We ran MACE-MPA-0 (machine-learned potential) on rhombohedral SbScO3 (R3m) and found that its volume is 15.4 Å³/atom.

When Ir2CoPdSi2 (P3m1) (-2% biaxial strain in the (0001) plane) is calculated with DFT (PBEsol), the volume is 12.8 Å³/atom.

When orthorhombic HgLi2GeS2Se2 (Fmm2) (+1% biaxial strain in the (001) plane) is calculated with DFT (PBEsol), the volume is 22.6 Å³/atom.

When Li2SnS2Se (Cmc21) is calculated with DFT (PBEsol), the volume is 23.2 Å³/atom.

When K2CaPbI6 (Fm-3m) is calculated with MACE-MPA-0 (machine-learned potential), the volume is 50.0 Å³/atom.

We ran DFT (PBEsol) on Ta2CrFe (Pm-3m) and found that its volume is 14.0 Å³/atom.

When cubic Ta3Sc (Fm-3m) is calculated with hybrid DFT (HSE06), the volume is 19.1 Å³/atom.

We ran DFT (PBEsol) on monoclinic Al3Ag7 (C2/m) and found that its volume is 16.1 Å³/atom.

We ran DFT (PBEsol) on CsCr5Se8 (C2/m) (at 0.5 GPa) and found that its volume is 21.0 Å³/atom.

When S (C2/c) at ambient pressure is measured, the volume is 25.31 Å³/atom (163 K, diffraction). When monoclinic S (C2/c) (at 1.5 GPa) is calculated with DFT (LDA), the volume is 20.2 Å³/atom.

Measurements on unstrained As4S3 (Pnma) find a volume of 26.28 Å³/atom (diffraction). When dimorphite (As4S3) (-0.5% biaxial strain in the (001) plane) is calculated with HSE06+D3, the volume is 28.8 Å³/atom.

When orthorhombic Al6Ag2NiMo (Amm2) is calculated with EAM (force field) (remark: doubtful: it relaxed to a cell whose proportions differ from the given one's by over 8%), the volume is 16.8 Å³/atom.

When hexagonal PbTi4C2Se (P-6m2) is calculated with PET-MAD-S 1.6 (machine-learned potential), the volume is 14.6 Å³/atom.

When orthorhombic Hg2Zn6S6TeSe (Imm2) (+1.6% biaxial strain in the (001) plane) is calculated with DFT (r2SCAN), the volume is 22.8 Å³/atom.

When trigonal Al5Cu (P-3m1) is calculated with MACE-MPA-0 (machine-learned potential), the volume is 15.6 Å³/atom.

We ran PET-OMat-S (machine-learned potential) on orthorhombic CoRu3Hf4 (Pmmm) (+1% biaxial strain in the (001) plane) and found that its volume is 17.0 Å³/atom.

We ran PET-MAD-S 1.6 (machine-learned potential) on In4Ga2Sb3As3 (P-4m2) and found that its volume is 29.6 Å³/atom.

When Pt5Ni7 (Cm) is calculated with DFT (PBEsol), the volume is 12.5 Å³/atom.

We ran DFT (r2SCAN) on tetragonal GaIn5Te8 (I-4) (-1.5% uniaxial strain along [001]) and found that its volume is 33.1 Å³/atom.

When orthorhombic TaHgAgLiTe4 (P222) is calculated with DFT (PBEsol), the volume is 36.5 Å³/atom.

When rhombohedral Pt3RhCa2 (R-3m) is calculated with DFT (LDA), the volume is 17.5 Å³/atom.

When tetragonal GaLiCl4 (I-4) is calculated with DFT (PBEsol), the volume is 27.1 Å³/atom.

We ran DFT (PBEsol) on orthorhombic PdCs2F3I (Amm2) and found that its volume is 25.9 Å³/atom.

We ran HSEsol on tetragonal Al2Mo2Ti (P4/mbm) (-3.6% biaxial strain in the (110) plane) and found that its volume is 14.2 Å³/atom.

When monoclinic PtSn2Se6 (C2/m) is calculated with r2SCAN+rVV10, the volume is 24.8 Å³/atom.

When orthorhombic In4N2PAs (Pmm2) (at 3 GPa) is calculated with PET-OMAD-S (machine-learned potential), the volume is 19.9 Å³/atom.

When tetragonal Ni2Ca2O5 (P4/mmm) (+3.6% biaxial strain in the (110) plane) is calculated with DFT (PBEsol), the volume is 11.5 Å³/atom.

We ran SevenNet-0 (machine-learned potential) on trigonal LuLaO3 (P3m1) and found that its volume is 14.8 Å³/atom.

When orthorhombic SnTi3 is calculated with vdW-DF-cx, the volume is 17.6 Å³/atom.

When Ca4Ir2PdPtN4 (Fmmm) is calculated with DFT (PBEsol), the volume is 16.4 Å³/atom.

We ran SevenNet-0 (machine-learned potential) on monoclinic NiPdGe2 (P21/m) (at 12 GPa) (remark: doubtful: it relaxed to a cell whose proportions differ from the given one's by over 8%) and found that its volume is 14.0 Å³/atom.

When monoclinic GaHg2CuSe4 (C2) is calculated with PET-OMat-S (machine-learned potential), the volume is 26.4 Å³/atom.